Computed values

Ta6C2N [P312], substitutional Se on the C site (site 1 of 2), 1 of 6 replaced
functional: SevenNet-0 (machine-learned potential)
substitution energy: 2.0 eV

ordered InP0.6As0.4 [Cm], substitutional Si on the As site (site 1 of 2), Si doping level: 25%
functional: DFT-r2SCAN
unit-cell parameter a: 14.04 Å
b lattice parameter: 4.176 Å
c lattice constant: 10.42 Å
mean dopant–neighbour distance over the 4 closest atoms: 2.584 Å
relative variation of the volume per atom: -0.305 %

Al2PBr, nanosheet
functional: PBEsol+SOC
electron affinity (EA): 4.4 eV

Zr4S5O3 [Pm]
functional: DFT-PBEsol
remark: doubtful
electron effective mass m*: 0.76 m₀

wurtzite ZnSe [P63mc], As substituting for Se, 25% As
functional: MS2
calculated widest DOS gap near the Fermi level EF: 0.690 eV
calculated energy gap between occupied and unoccupied states: 0.000 eV
experiment: undoped ZnSe (wurtzite, P63mc): band gap 2.8 eV (300 K, direct)

thortveitite-type indium disilicate
functional: DFT-PBE
cell volume per atom: 12 Å^3/atom
experiment: volume 11.89 Å³/atom (300 K, diffraction)

Ag-Au-Cu-Al compound AgAuCu2Al8 [C222]
functional: DFT-PBEsol
cell volume per atom: 16 Å^3/atom

Pt-Hg compound Pt3Hg [Pm-3m], (111) slab, 4.6 Å thick
functional: optB88-vdW
vacuum work function: 5.4 eV

silver indium diselenide [P3m1]
functional: MACE-MPA-0 (machine-learned potential)
min. optical phonon freq. at Γ (imag. as negative): 27.86 cm-1

chalcopyrite cadmium germanium arsenide(110) surface, 8.4 Å thick
functional: DFT (LDA)
IP: 5.0 eV

zinc tin sulfide ZnSnS2 [R3m]
functional: PBE0@PBE
calculated direct band gap: 2.314 eV

cubic K2SiF6 [Fm-3m], (110) surface, 5.7 Å film
functional: DFT-PBE
remark: doubtful: it includes the strain energy of another functional's geometry
surface formation energy: 0.3 J m⁻²

ordered MgS0.5Se0.5 [Cm], neutral Se-on-S antisite defect (site 1 of 3), vs. pure elements, 36 atoms/cell
functional: PET-OMat-S (machine-learned potential)
defect formation enthalpy ΔHf: 0.3 eV

Si2CGe [P3m1]
functional: GFN1-xTB (tight binding)
density of states N(E) averaged over approximately EF ± 0.4 eV: 0.081 states/eV per atom

wolframite-type magnesium tungsten oxide
functional: DFT-PBE
unit-cell parameter a: 4.737 Å
b lattice parameter: 5.757 Å
c lattice constant: 4.970 Å
ρ: 6.668 g/cm³
⟨dNN⟩: 1.887 Å
lattice parameter β (conventional cell): 90.65 °
experiment: a = 4.689, b = 5.675, c = 4.928 Å (wolframite, powder x-ray diffraction, on the paper's own axes), density 6.89 g/cm³

ordered In0.5Ga0.25Al0.25P [Pm]
functional: DFT-PBEsol
cell volume per atom: 23 Å^3/atom

ordered WSe0.25S1.75, neutral S vacancy (site 2 of 3) in a sheet, 36-atom supercell
functional: DFT-r2SCAN
remark: doubtful
IP: 5.8 eV

hexagonal nickel nitride
functional: MACE-MPA-0 (machine-learned potential)
formation enthalpy: 0.0 eV/atom

ordered In0.25Ga0.75Te0.25Se0.75 [P3m1], substitutional Pb on the In site, 1 of 4 replaced
functional: vdW-DF-cx
remark: doubtful: the moment doesn't fit the electron count, so bands are partly filled on this k-mesh
net spin magnetic moment per cell: 0.540 μ_B
maximum atom-resolved spin moment: 0.099 μ_B

Ta3AlC2 MAX phase
functional: DFT-PBE
density of states N(E) averaged over approximately EF ± 0.4 eV: 0.203 states/eV per atom

titanium gallium chloride TiGaCl6 [R3]
functional: rVV10
unit-cell parameter a: 6.209 Å
c lattice constant: 17.17 Å
ρ: 2.870 g/cm³
⟨dNN⟩: 2.418 Å
mean layer spacing: 5.724 Å

cadmium chromium sulfide thiospinel
functional: DFT-HSE06
maximum atom-resolved spin moment: 2.876 μ_B
experiment: ordered moment 3 μB (normal cubic spinel, single crystal, for Cr, 2 K, SQUID magnetometry)

aluminum vanadium carbide AlVC2 [P3m1], (11-20) slab, 8.5 Å thick
functional: DFT-PBE
surface formation energy: 1.9 J m⁻²

ordered Mg0.5Cd0.5Se0.75S0.25 [Cm]
functional: PBE+D3(BJ)
direction-averaged hole mass mh (harmonic mean): 0.443 m₀

MgScGaO4 [R3m]
functional: DFT-PBEsol
c13: 115.0 GPa
c33: 237.3 GPa
c44: 73.23 GPa
Voigt-Reuss-Hill Poisson ratio ν_VRH: 0.320
longitudinal acoustic velocity (polycrystalline average): 7.733 km s⁻¹
vt (polycrystal): 3.976 km s⁻¹

tetragonal yttrium oxychloride(100) surface [P4/nmm], 7.8 Å thick
functional: DFT (LDA)
electron affinity (EA): 1.7 eV

CsCl-type CaHg, substitutional Al on the Hg site, 1 of 16 replaced
functional: DFT-r2SCAN
unit-cell parameter a: 3.758 Å
mean dopant–neighbour distance over the 8 closest atoms: 3.265 Å
relative variation of the volume per atom: -0.062 %

Sb4S3Te3 [Cm]
functional: PBE+D3(BJ)
direction-averaged hole mass mh (harmonic mean): 0.254 m₀

Ge3Si2C [Imm2]
functional: revPBE
calculated bandgap: 0.0 eV

Hf3ZrC2N2 [Pmm2], neutral Hf vacancy (site 3 of 3), 32-atom cell, from the pure elements
functional: MACE-MPA-0 (machine-learned potential)
defect formation enthalpy ΔHf: 4.8 eV

bismuth(III) telluride, nanosheet
functional: DFT-PBEsol
electron affinity (EA): 4.4 eV

Ta6CN5(010) surface [Amm2], 13.7 Å thick
functional: DFT-r2SCAN
surface formation energy: 3.5 J m⁻²